Simulation summary

Q: What does r2SCAN, from the optical spectrum give for Ti₂InN MAX phase?
A: The plasma frequency of the conduction electrons is 3.39 eV.

Task: estimate the the RPA on the rivals' mixture (on r2SCAN's orbitals) result for rhombohedral ordered Sn₀.₅Ge₀.₅Te₀.₅Se₀.₅ (R3m).
Answer: energy relative to the competing phase assemblage in the random-phase approximation 56 meV/atom

Task: estimate the r2SCAN+U result for Cs5Tl3Ni8Cr12O48 (P1).
Answer: enthalpy of formation -1.7 eV per atom

In the lab, LiNbO3 (R3c) shows a volume of 10.62 Å³/atom (293 K, diffraction).
Task: estimate the hybrid DFT (HSE06) result for orthorhombic LN (Pnma).
Answer: V/N 10 Å³/atom